Simulation summary

Calculations on the (1 1 0) face of tetragonal SrMgSe2 (space group P4/mmm, #123) (11.8 Å thick) with HSE06@PBE yield a theoretical smallest direct gap of 2.015 eV.
Calculations on a sheet of rhombohedral thallium(I) oxide (Tl2O) (space group R-3m, #166) (3 ML) with r²SCAN+rVV10 yield a theoretical smallest direct gap of 1.035 eV.
Calculations on the (0 0 1) face of orthorhombic tantalum(V) nitride (15.5 Å thick) with PW91 yield a theoretical smallest direct gap of 1.324 eV.
Calculations on the (0 0 1) face of monoclinic KSbS2 (space group C2/c, #15) (8.8 Å thick) with PBE0@PBE yield a theoretical smallest direct gap of 2.815 eV. When bulk KSbS2 (C2/c) is measured, the band gap is 1.67 eV (polycrystal, 300 K, database entry flagged as not calculated).
Calculations on rhombohedral ordered Ga0.2Al0.8P0.2As0.8 (space group R3m, #160) with r2SCAN meta-GGA yield a theoretical smallest direct gap of 1.881 eV.
With HSE06@PBE, we obtain for the (010) surface of orthorhombic BaCl2 (space group Pnma) (9.4 Å film) a theoretical smallest direct gap of 6.282 eV.
Calculations on the (11-20) surface of MgScGaO4 (space group R3m) (6.6 Å film) with DFT (PBEsol) yield a theoretical smallest direct gap of 3.236 eV.
Calculations on the (1 1 0) face of cubic aluminum nitride (AlN) (space group F-43m, #216) (13.8 Å thick) with DFT-LDA yield a theoretical smallest direct gap of 2.781 eV. When AlN (F-43m) is measured, the smallest direct gap is 5.93 eV (film, spectroscopic ellipsometry).
Calculations on the (0 1 0) face of brookite titanium dioxide (13.8 Å thick) with r2SCAN meta-GGA yield a theoretical smallest direct gap of 2.739 eV. As measured, bulk TiO2 (brookite, Pbca) has a band gap of 3.2 eV (approximate).
With HSE06@PBE, we obtain for a sheet of tetragonal PbSnO2 (space group P4mm, #99) (3 ML) a theoretical smallest direct gap of 1.024 eV.
With PBE+D3(BJ), we obtain for the (0 0 1) face of α-cristobalite germania (7.3 Å thick) a theoretical smallest direct gap of 1.945 eV. Experiment gives bulk GeO2 (rutile, P42/mnm) a band gap of 4.68 eV (10 K, optical absorption).
With HSEsol, we obtain for rhombohedral ordered Mg0.5Zn0.5Se (space group R-3m, #166) a theoretical smallest direct gap of 1.538 eV.
Calculations on K2PtS2 (space group Immm) with DFT-LDA yield a theoretical smallest direct gap of 1.834 eV.
With HSE06 hybrid DFT, we obtain for rhombohedral ordered In0.5Ga0.5Se0.5Te0.5 (space group R3m, #160) (remark: doubtful: the step to a band edge, which was taken from another method's bands, may not hold here) a theoretical smallest direct gap of 0.463 eV.
Calculations on the (1 0 0) face of tetragonal LaSH (space group P4/nmm, #129) (12.2 Å thick) with DFT (PBE) yield a theoretical smallest direct gap of 0.783 eV.
Calculations on monoclinic ScGa2Al3N6 (space group C2/m, #12) with PBE0 yield a theoretical smallest direct gap of 5.046 eV.
Calculations on a sheet of rhombohedral ordered AlTe0.5Se0.5 (space group R3m, #160) (1L) with HSE06@PBE yield a theoretical smallest direct gap of 2.679 eV.
With HSE06@PBE, we obtain for the (010) surface of NaLiS2 (space group C2/m) (6.9 Å film) a theoretical smallest direct gap of 2.258 eV.
Calculations on a (10-10) film of Li3LaBi2 (thickness ≈ 12 Å) with HSE06 hybrid DFT (remark: doubtful: the step to a band edge, which was taken from another method's bands, may not hold here) yield a theoretical smallest direct gap of 0.492 eV.
Calculations on 1T-tin diselenide (space group P-3m1, #164) with HSEsol yield a theoretical smallest direct gap of 1.400 eV. In the lab, it shows a smallest direct gap of 1.62 eV (CdI2 type (C6), direct transition, optical absorption).
With DFT (PBEsol), we obtain for the (1 0 0) face of monoclinic zirconium germanate (ZrGeO4) (space group C2/m, #12) (11.2 Å thick) a theoretical smallest direct gap of 3.704 eV.
With HSE06 hybrid DFT, we obtain for the (0 0 1) face of rock salt sodium iodide (12.8 Å thick) a theoretical smallest direct gap of 4.779 eV. Experimentally, bulk NaI (Fm-3m) has a band gap of 5.9 eV (300 K, Tl-activated scintillator).
With HSE06@PBE, we obtain for the (11-20) face of trigonal YNaOS (space group P3m1, #156) (6.4 Å thick) a theoretical smallest direct gap of 3.848 eV.
With HSE06@PBE, we obtain for the (11-20) face of wurtzite boron nitride (7.7 Å thick) a theoretical smallest direct gap of 5.727 eV. When BN (hexagonal (h-BN), P63/mmc) is measured, the smallest direct gap is 6.45 eV (film, doped, 300 K, photocurrent excitation spectroscopy).